First-principles data

RPBE run on ordered Mg0.5Zn0.5S0.5Se0.5 (space group R3m) finished: elastic constant C33 = 91.73 GPa, elastic constant C44 = 16.03 GPa
PET-OMAD-S (machine-learned potential) run on CsInSeTe (space group Fmmm) (remark: without LO-TO splitting) finished: highest phonon wavenumber at q = 0 (without LO–TO splitting) = 210 1/cm
revTPSS run on ZnNi2O4 spinel finished: magnetic moment = 0.29 Bohr magnetons per atom
HSEsol run on InSbNi2O6 (space group R3) finished: magnetic moment = 0.00 Bohr magnetons per atom
DFT (r2SCAN) run on CsCaVF7 (space group Cmcm) finished: highest spin magnetic moment among all atomic sites = 1.000 μ_B
r2SCAN0 run on cubic HfO2 (space group Fm-3m) finished: calculated bandgap = 6.57 eV [lab value: HfO2 (amorphous): band gap = 5.7 eV (electron energy loss spectroscopy)]
r2SCAN+D3(BJ) run on Sr2ScTaO6 (space group C2/c), (001) biaxial strain, ε = +1% finished: strain energy per atom = 2.370 meV per atom, average in-plane stress (tensile positive) = 3.124 GPa
DFT (PBEsol) run on Pb2ZrGeO6 (space group Amm2), -3.6% biaxial strain in the (100) plane, other dimensions held finished: mean NN distance = 1.989 Å, d_min(Pb–first shell) = 2.471 Å, maximum first-shell Pb–neighbour separation r_max = 2.649 Å
rVV10 run on FePS3 (space group C2/m), +2.25% (001) biaxial strain, out-of-plane dimension fixed finished: magnetic moment = 0.80 Bohr magnetons per atom
B3LYP run on CdTe, (110) biaxial strain, ε = +1% finished: calculated bandgap = 1.79 eV [lab value: unstrained CdTe (F-43m): band gap = 1.45 eV (298 K)]
DFT (r2SCAN) run on SnPtS2Se2, 2D sheet finished: a = 3.692 Å, unit-cell edge length b = 6.380 Å, mean NN distance = 2.468 Å, geometric thickness (center to center of the outermost atoms) = 2.876 Å
vdW-DF-cx run on TiSiO4 (space group Cmmm), (001) biaxial strain, ε = -1.5% finished: strain energy per atom = 5.899 meV per atom, average in-plane stress (tensile positive) = -7.110 GPa
revTPSS run on AuBiCl4 (space group Cmmm) finished: effective mass of electrons = 0.45 mₑ
PBE+D4 run on Al2B2N3As (space group R3m), P = 1 GPa finished: N(E) within ~0.2 eV of EF = 0.098 states/eV per atom
DFT (PBE) run on L12 Pt3Mn (space group Pm-3m), opposite spins on successive (001) layers finished: magnetic moment = 0.00 Bohr magnetons per atom [lab value: Pt3Mn (Cu3Au type, Pm-3m): saturation moment per atom = 1.01 μB (0 K, ordered state)]
TPSS run on ZnGeN2 (space group R-3m) finished: mean atomic volume = 9.7 Å³/atom [lab value: ZnGeN2 (Pna21): volume = 11.40 Å³/atom (diffraction)]
PET-OMat-S (machine-learned potential) run on TaMoIrAg (space group Pmm2) finished: Hill-averaged shear modulus GH = 54.86 GPa, modulus of elasticity (Hill average) = 151.8 GPa, Poisson's ratio (Hill) = 0.384, vL (polycrystal) = 4.426 km s⁻¹, transverse elastic wave velocity in the polycrystal = 1.923 km s⁻¹, Debye temperature from elastic constants = 255.8 K
DFT (PBEsol) run on ordered Hf0.25Zr0.25Ti0.5O2 (space group C222) finished: maximum first-shell O–neighbour separation r_max = 2.160 Å
hybrid DFT (HSE06) run on BiAsSeTe2 (space group R3m) finished: calculated bandgap = 0.22 eV
DFT-LDA run on AlGa2N3 (space group P3m1) finished: enthalpy of formation = -1.12 eV per atom
DFT (PBEsol) run on wurtzite CdSe, under uniaxial strain of +3% in the [0001] direction (remark: without LO-TO splitting) finished: highest phonon wavenumber at q = 0 (without LO–TO splitting) = 178 1/cm
DFT (PBEsol) run on Sn3HfO8 (space group R-3) (remark: without LO-TO splitting) finished: highest phonon wavenumber at q = 0 (without LO–TO splitting) = 656 1/cm
PBE+D3(BJ) run on HfZrSnSe6 (space group P3m1), lattice parameters set to HfZrSnS6 values finished: calculated bandgap = 0.00 eV
SevenNet-0+D3(BJ) (machine-learned potential) run on LaY2LuO6 (space group P3m1), under uniaxial strain of +3% in the [0001] direction finished: mean atomic volume = 14.1 Å³/atom
PET-MAD-S 1.6+D3(BJ) (machine-learned potential) run on SiC3 (space group P-4m2), (001) biaxial strain, ε = +3% finished: mean atomic volume = 8.3 Å³/atom
PBE+D3(BJ) run on ordered InTe0.5Se0.25S0.25 (space group P3m1) finished: lowest optical phonon frequency at Γ (imaginary shown as negative) = 20.02 1/cm
r2SCAN+rVV10 run on In4SeS (space group P3m1) finished: calculated bandgap = 0.00 eV
PBE+U run on Y4Hf3MnO14 (space group R-3m) finished: highest spin magnetic moment among all atomic sites = 3.150 μ_B
SevenNet-l3i5 (machine-learned potential) run on LuGa2AlO6 (space group R3) finished: mean atomic volume = 10.6 Å³/atom
PBE0 run on Pb3SnTi2O9 (space group Cm), -0.5% uniaxial strain along [010] (remark: doubtful: the cell may not be fully relaxed) finished: calculated bandgap = 4.28 eV
DFT (r2SCAN) run on ordered Hf0.5Zr0.5O2 (space group Pc), (100) biaxial strain, ε = -2% finished: calculated bandgap = 4.49 eV
WC run on ZrMoN2 (space group P-6m2), P = 5 GPa finished: N(E) within ~0.2 eV of EF = 0.521 states/eV per atom, average band velocity magnitude at EF = 2.750 10⁵ m/s